{"compound": "dysprosium thulium sulfide (Dy₆TmS₈)", "space_group": "Fm3̄m", "system": "(100) face", "method": "r2SCAN", "adsorption energy of whole NH3 in r2SCAN [eV]": -0.86}
{"compound": "magnesium cadmium nitride (Mg₄Cd₂N)", "space_group": "I4₁/amd", "method": "HSE06", "calculated band gap [eV]": 0.0}
{"compound": "thallium scandium selenide (TlSc₄Se₃)", "space_group": "P6₃/mmc", "method": "r²SCAN+rVV10", "bulk modulus [GPa]": 83}
{"compound": "magnesium niobium oxide (Mg₃Nb₂O₈)", "space_group": "R3̄m", "method": "r2SCAN", "shear modulus [GPa]": 60, "Young's modulus [GPa]": 155}
{"compound": "Sc₆Rh₂Sn intermetallic", "space_group": "Immm", "method": "r2SCAN", "calculated band gap [eV]": 0.0}
{"compound": "Li₄Pd₃Ga intermetallic", "space_group": "Im3̄m", "method": "r2SCAN", "magnetic moment [μB per atom]": 0.0}
{"compound": "Sc₃BO₆", "space_group": "Cmc2₁", "system": "(221) face", "method": "r2SCAN", "surface energy [J/m²]": 1.2}
{"compound": "ErGaO3", "space_group": "P63cm", "method": "HSE06", "remark": "4f levels left out", "calculated band gap [eV]": 4.7}
{"compound": "lanthanum gold chloride (La₄AuCl₃)", "space_group": "R3̄m", "method": "r²SCAN+rVV10", "density [g/cm³]": 6.79, "energy above competing phases [meV/atom]": 92, "cohesive energy [eV/atom]": 4.69, "states at Fermi level [per eV per atom]": 0.86}
{"compound": "copper gallium rhodium oxide (Cu₈Ga₇RhO₁₆)", "space_group": "P1", "method": "r2SCAN", "density [g/cm³]": 5.97, "energy above competing phases [meV/atom]": 203, "cohesive energy [eV/atom]": 4.40}
{"compound": "titanium vanadium oxide (Ti₂VO₄)", "space_group": "C2/m", "system": "(311̄) face, on: anion", "method": "r²SCAN+U", "adsorption energy of H on an anion [eV]": 1.26}
{"compound": "orthorhombic perovskite barium metaplumbate", "system": "(101) face", "method": "r²SCAN+rVV10", "remark": "from the mean of two faces 1.6 eV apart; about 1.6 eV more on a face of like energy", "semilocal electron affinity [eV]": 4.66, "semilocal ionisation energy [eV]": 4.96}
{"compound": "Ca2ZnSi2O7", "space_group": "P-421m", "method": "HSE06", "calculated least direct gap [eV]": 6.27}
{"compound": "ScZr₂In intermetallic", "space_group": "I4/mmm", "method": "r2SCAN", "formation energy [eV per atom]": -0.3}
{"compound": "tau-manganese aluminum", "system": "(101) face", "method": "r2SCAN", "remark": "on (101), next to Al and Mn", "barrier to splitting adsorbed N2 in r2SCAN [eV]": 1.50, "barrier to splitting gaseous N2 in r2SCAN [eV]": 1.31, "energy of N2's fragments side by side in r2SCAN [eV]": -1.02, "transition-state energy for splitting N2 in r2SCAN [eV]": 1.308}
{"compound": "DyFe2SiC", "space_group": "Cmcm", "system": "(110) surface", "method": "r2SCAN", "surface energy [J/m²]": 2.2}
{"compound": "BiNiSe", "space_group": "P213", "method": "r²SCAN+rVV10", "calculated band gap [eV]": 0.0}
{"compound": "Sb₃Se₂", "space_group": "C2/m", "method": "r²SCAN+D4", "exfoliation energy [meV/Å²]": 26.2}
{"compound": "Zn3WN4", "space_group": "Pmn21", "method": "r²SCAN+rVV10", "formation energy [eV per atom]": -0.5}
{"compound": "Ca2ScTaO6", "space_group": "P21/c", "system": "(10-1) surface", "method": "the study of adsorption in HSE06 (starting from r²SCAN's structures)", "adsorption energy of H by HSE06 [eV]": 0.81}
{"compound": "zinc blende beryllium polonide", "space_group": "F4̄3m", "method": "r²SCAN+rVV10, averaged at 300 K", "mean hole mass [mₑ]": 0.36}
{"compound": "Ti₃Pd₄ intermetallic", "space_group": "I4/mmm", "method": "r2SCAN", "shear modulus [GPa]": 36, "Young's modulus [GPa]": 102}
{"compound": "ordered Ge₀.₅Si₀.₅S₂", "space_group": "P2₁/c", "method": "r2SCAN", "volume [Å³ per atom]": 26}
{"compound": "V2Mo2O11", "space_group": "Cm", "method": "r2SCAN", "formation energy [eV per atom]": -2.2}
{"compound": "copper gallium tin selenide (CuGaSnSe₄)", "space_group": "I4̄", "method": "r²SCAN+rVV10", "volume [Å³ per atom]": 25}
{"compound": "4H-niobium diselenide", "space_group": "P6̄m2", "system": "scheme: MBD-FI, parts: layers", "method": "HSE06+MBD-FI (on r²SCAN+rVV10's structures)", "exfoliation energy in HSE06+MBD-FI [meV/Å²]": 21.6}
{"compound": "yttrium gallium oxide (Y₃GaO₆)", "space_group": "R3̄", "method": "r²SCAN+rVV10", "elongation of the equilibrium shape": 1, "flatness of the equilibrium shape": 1.02, "share of the equilibrium shape on its main form of face [%]": 33, "mean surface energy of the equilibrium shape [J/m²]": 1.50, "formation energy of a 5 nm particle [eV per atom]": -3.301, "sphericity of the equilibrium shape": 0.945}
{"compound": "Co₂VAl intermetallic", "space_group": "Fm3̄m", "experiment": "ordered moment 0.92 μB (for Co), saturation moment per atom 0.412 μB (L2_1/B2, partial B2 disorder)", "method": "r2SCAN", "largest atomic moment [μB]": 1.12, "magnetisation [T]": 0.50, "size of the spin polarisation at Fermi level [%]": 100, "lead of parallel spins over the best other order [meV per magnetic atom]": 98}
{"compound": "zinc gallium oxide (ZnGa₁₀O₁₆)", "space_group": "R3m", "method": "r2SCAN", "volume [Å³ per atom]": 10}
{"compound": "rankinite (tricalcium disilicate)", "system": "Ga_Si center", "method": "the study of a defect (r²SCAN, along one configuration coordinate)", "width of the defect's emission band at half its height, at 300 K [eV]": 0.72, "defect's Huang-Rhys factor": 24.1}
{"compound": "hafnium silicide (Hf₅Si₄)", "space_group": "P4₁2₁2", "system": "dilute Ge impurity", "method": "r2SCAN", "heat of solution of Ge [eV]": -0.75, "heat of solution of Ge at saturation [eV]": -0.02, "change of volume by one atom of Ge [Å³]": 1.8}
{"compound": "Ti₂Si₂O₇", "space_group": "C2/m", "method": "HSE06", "calculated band gap [eV]": 3.2}